Simulation summary

formula, symmetry, case, theory, remark, result
Ta2TbSmNd4N8, C2, -, r2SCAN meta-GGA, 4f moments left out, total magnetic moment per atom 0.00 μB/atom
HfNi3Cu2, R3m, -, r2SCAN meta-GGA, -, net transport spin polarization along the majority-spin direction 0.00 %; minimum plasma frequency over all directions 3.08 eV; maximum plasma frequency over all directions 3.81 eV; ρ × λ 16.2 10⁻¹⁶ Ω m²; ρλ figure of merit along the optimum axis 12.7 10⁻¹⁶ Ω m²; (ρλ)_max (worst axis) 18.7 10⁻¹⁶ Ω m²
Cd3Te2Br2, P-4m2, -, HSE06 hybrid DFT, -, calculated minimum direct band gap 1.89 eV
GaZrRu2 (100) surface, P4/mmm, -, r2SCAN meta-GGA, -, surface formation energy 2.21 J/m²
Ta2Ti3Hg2O13, C2/c, -, r²SCAN+U, -, density 7.40 g/cm^3; energy relative to competing phases 48 meV/atom
YGd2O3ClF2, P4/nmm, -, r²SCAN+rVV10, -, heat of formation -3.95 eV per atom
Co2LaLiO5, P2_1/m, -, r2SCAN meta-GGA, -, bulk modulus 157 GPa
NiPb2F6, P4_2/ncm, -, r²SCAN+U+rVV10, -, maximum on-site magnetic moment 1.73 Bohr magnetons; μ0M 0.00 T; energy by which FM order is favored over the best competing order -46 meV per magnetic atom
W2MgCaO8, P2_1/c, -, "PBEsol ΔSCF, scaled to measurement", -, "estimated E_abs (Ce³⁺, lowest 4f→5d) 3.66 eV"
NpB6O12, R-3, -, r2SCAN meta-GGA, -, average volume per atom 11.3 A^3/atom
SnGe2, Imma, single phosphorus impurity atom, r2SCAN meta-GGA, -, dilute heat of solution of P 0.27 eV; solution enthalpy ΔH_sol of P at the solid solubility limit 0.37 eV; misfit volume of P -10.7 Å³; enthalpy of solution at saturation relative to that from the pure element 0.11 eV
Mn11Li5O24, C2/m, -, r²SCAN+U, -, heat of formation -1.97 eV per atom